First-principles data

| compound | symmetry | system | method | remark | result | experimental value |
|---|---|---|---|---|---|---|
| alpha-iron tetraphosphide | - | using the r²SCAN-relaxed structure | mTASK | - | calculated electronic band gap 1.58 eV | band gap 0.32 eV (monoclinic, 300 K, thermal gap, twice the resistivity activation energy, resistivity vs temperature) |
| SrFe2As2 | I4/mmm | - | PBE0 | - | cell volume per atom 20.7 Å³ per atom | volume 19.04 Å³/atom (diffraction) |
| As1 Cl1 Hg3 S4 | P6_3mc | - | RPBE | it relaxed far from the starting structure | calculated electronic band gap 1.93 eV | band gap 2.41 eV (optical absorption) |
| InVO4 | Cmcm | - | r2SCANh | - | B_0 91 GPa | bulk modulus 69 GPa (powder, synchrotron X-ray diffraction in a diamond-anvil cell) |
| zabuyelite (lithium carbonate) | - | - | vdW-DF2 | - | E_f -2.11 eV per atom | formation enthalpy -1215.9 kJ/mol (298 K) |
| rock salt thorium mononitride | Fm-3m | - | MS2 | - | unit-cell parameter a 5.130 Å | a = 5.167 Å (rocksalt) |
| Li2 Mo1 O6 Te1 | P2_1/c | using the r²SCAN-relaxed structure | G0W0@HSE06 | - | calculated electronic band gap 5.52 eV | - |
| H-phase Ti2AlC | - | - | LAK | the same as without the splitting, since it is a metal in LAK | highest Γ phonon frequency (with NAC) 653 cm-1 | - |
| B21 W5 | P6_3/m | - | MS2 | - | B_0 299 GPa | - |
| MnP-type iridium monosilicide | - | - | HSE06+D3 | - | E_f -0.92 eV per atom | formation enthalpy -129 kJ/mol |
| delafossite cuprous ferrite | - | - | PBE | - | calculated electronic band gap 0.22 eV | band gap 1.5 eV (delafossite) |
| rhombohedral cesium germanium trichloride | R3m | - | r2SCANh | - | unit-cell parameter a 7.723 Å; c-axis length 9.508 Å | - |
| yttrium nickel borocarbide | I4/mmm | - | RPBE | - | effective isotropic shear modulus μ 71.7 GPa; Young's modulus (isotropic average) 189 GPa; ν_iso 0.317; C11 263 GPa; C12 126 GPa; C13 128 GPa | C11 279.4 GPa (77 K, ultrasonic phase method), C12 143.9 GPa (77 K, ultrasonic phase method), C13 125 GPa (single crystal, 300 K, resonant ultrasound spectroscopy) |
| spinel iron chromium sulfide | Fd-3m | - | RPBE | - | unit-cell parameter a 10.035 Å | a = 9.981 Å (daubreelite, powder) |
| Sr(NO3)2 | Pa-3 | on the r2SCAN structure | HSE06 | on the structure from r²SCAN | electronic contribution to the dielectric constant 2.42 | electronic permittivity 2.46 |
| diamond cubic Si | Fd-3m | - | BEEF-vdW | - | B_0 90 GPa | bulk modulus 97.6 GPa |